Simulation summary

PBE+D3(BJ) gives 2H-WSSe [P63mc, No. 186] an electron effective mass of 0.47 mₑ.
PBE0 gives the (010) surface plane of monoclinic Cd3ZnO4 [C2/m, No. 12] (4.9 Å film) a theoretical band gap Eg of 1.66 eV. In the lab, bulk Cd3ZnO4 (alloy, Fm-3m) shows an optical gap of 2.8 eV.
DFT (PBE) gives hexagonal Mg2Zr3O8 [P63mc, No. 186] a lattice parameter a of 6.400 angstrom and a lattice constant c of 9.432 angstrom.
DFT (r2SCAN) predicts that a neutral O interstitial in MgCdS2 [R-3m] (28-atom cell, from the pure elements) has a formation energy E_f of -0.79 eV.
DFT (PBE) gives a neutral O vacancy (site 2 of 2) in Na5ReO6 [C2/m] (36-atom cell, from the pure elements) a formation energy E_f of 4.44 eV.
hybrid DFT (HSE06) predicts that tetragonal HfZr2TiO8 [I-4, No. 82] has a theoretical band gap Eg of 5.04 eV.
LAK predicts that the (110) surface plane of cubic AlN (aluminium nitride) [Fm-3m, No. 225] (4.3 Å film) has an E_vac − E_VBM of 4.45 eV. Experiment gives AlN (P63mc) an ionisation energy of 9.5 eV (air-exposed epitaxial film, unchanged after sputter and anneal, synchrotron ARUPS).
PBE+D3(BJ) gives Sb substituting for S (site 6 of 7) in NbMo3S7Se [P3m1] (1 in 21) (remark: doubtful) a DOS near EF (about ±0.4 eV) of 0.186 states/eV per atom.